{"formula": "MnNiCu", "sg": "I4mm", "xc": "HSE", "remark": "without LO-TO splitting", "top zone-centre optical mode [cm^-1]": 242}
{"formula": "PbSnZn₂Te₄", "sg": "I4̄", "xc": "r²SCAN", "atomic volume [Å³/atom]": 36.2}
{"formula": "Ca₃Ga₂As₄", "sg": "C2/c", "xc": "HSE", "calculated energy band gap [eV]": 1.23}
{"formula": "YLiO₂", "sg": "R3̄m", "xc": "DD-RSH-CAM", "energy at which optical absorption first reaches 10 per micrometre [eV]": 7.147, "spectral reflectance at 589 nm [%]": 6.410, "n(589 nm)": 1.678, "extinction coefficient k at 589 nm": 0.000, "n(193 nm)": 1.990, "extinction coefficient k at 193 nm": 0.002}
{"formula": "CdPtAgAu5", "sg": "Immm", "xc": "r2SCAN+rVV10", "N(E) within ~0.4 eV of E_F [states/eV per atom]": 0.308}
{"formula": "Mg₂ZrTiO₆", "sg": "C2/m", "xc": "HSE", "calculated minimum direct energy gap [eV]": 3.908}
{"formula": "HgTe", "sg": "P3221", "xc": "HSE", "remark": "without LO-TO splitting", "top zone-centre optical mode [cm^-1]": 183, "measured": "HgTe (zinc blende, F-43m): highest zone-centre phonon = 116 cm⁻¹ (film, 1.5 K, resonant Raman scattering)"}
{"formula": "ScZrTaO₆", "sg": "P4₂nm", "xc": "r2SCAN+rVV10", "atomic volume [Å³/atom]": 12.1}
{"formula": "AuSiAs", "sg": "R3m", "case": "+3% [112̄0] uniaxial strain", "xc": "GGA-PBEsol", "calculated energy band gap [eV]": 0.42}
{"formula": "InAl₄P₃As₂", "sg": "Imm2", "xc": "GFN1-xTB (tight binding)", "Debye temperature from elastic constants [K]": 347.4}
{"formula": "Ba₃SiS₄O", "sg": "R3m", "case": "in the Ba₃GeS₄O lattice", "xc": "GGA-PBEsol", "lowest ω_opt(Γ) (< 0 if imaginary) [cm^-1]": 34.68}
{"formula": "HfZrTi₂Si₂", "sg": "Cm", "xc": "HSE", "ΔH_f [eV per atom]": -0.75}